Computed values

Crystal	Space group	Functional	Volume [Å³ per atom]	experiment
In2Na	P6/mmm	PBE	27.2	-
thiospinel Ti2LiS4	-	PET-OMat-S (machine-learned potential)	18.7	-
Mn9AgIr2N3	P-3m1	SevenNet-l3i5 (machine-learned potential)	12.1	-
InAgK2Br6	Fm-3m	SevenNet-l3i5 (machine-learned potential)	34.1	-
LaI2	I4/mmm	PBE+D3(BJ)	34.8	volume = 35.81 Å³/atom (diffraction)
L10 PtCo	P4/mmm	PET-OMat-S (machine-learned potential)	13.4	volume = 13.34 Å³/atom (diffraction)
YbBaPBr	R3m	SevenNet-l3i5+D3(BJ) (machine-learned potential)	30.1	-
Al2Cu	P2/m	EAM (force field)	15.2	Al2Cu (I4/mcm): volume = 14.96 Å³/atom (diffraction)
Ti2WNbO8	Immm	PBEsol	10.9	-
ScGaO3	C2/m	MACE-MPA-0 (machine-learned potential)	12.1	-
NiAs-type TiS	-	PET-OMAD-S (machine-learned potential)	14.3	volume = 15.18 Å³/atom (diffraction)
zinc-blende GaAs	F-43m	PBE+D4	22.9	volume = 22.59 Å³/atom (diffraction)
MoLiO3	R-3c	PET-MAD-S 1.6 (machine-learned potential)	10.2	-
VNbO5	Pmn21	SevenNet-l3i5 (machine-learned potential)	13.8	-
AuCu2AsSe3S	Cm	PBE+D4	21.8	-
Pt3Ni2Y	Cmmm	LDA	15.5	-